First-principles data

[GGA-PBE] Pb₄SSeTe₂ in Pmm2, orthorhombic, -1.6% biaxial strain in the (010) plane: cell volume per atom = 30.9 Å3/atom
[r²SCAN] InBSb2 in R3m: a-axis length = 4.145 Å, unit cell dimension c = 21.20 Å, crystal density = 5.830 g/cm3, average distance from each atom to its closest neighbor = 2.442 Å
[GGA-PBE] O₄TiV in Cmmm, orthorhombic, +2% biaxial strain in the (001) plane: first-shell O bond distance (max.) = 2.074 Å, strain perpendicular to the (001) plane = -1.068 %
[SevenNet-0 (machine-learned potential)] Co₂CuRu in Cm, monoclinic, -3% biaxial strain in the (100) plane: cell volume per atom = 11.6 Å3/atom
[SevenNet-0 (machine-learned potential)] HfO₆Pb₂Ti in Fm-3m, cubic, +2.4% uniaxial strain along [110]: strain energy = 3.636 meV/atom, uniaxial stress (+ tensile, − compressive) = 3.763 GPa
[PET-OMat-S (machine-learned potential)] CuScSe₂ in I-42d, tetragonal: second-order elastic constant C44 = 11.79 GPa, VRH Poisson's ratio = 0.422, v_L (polycrystal) = 3.967 km s⁻¹, shear sound speed (polycrystalline) = 1.454 km s⁻¹, Debye temperature from elastic constants = 168.9 K
[GGA-PBEsol] LuYTa2O8 in C2: cell volume per atom = 11.9 Å3/atom
[GGA-PBEsol] LiGaS2 in P21, +1.2% uniaxial strain along [100]: cell volume per atom = 20.4 Å3/atom; vs lab value: unstrained LiGaS2 (Pna21): volume = 19.90 Å³/atom (diffraction)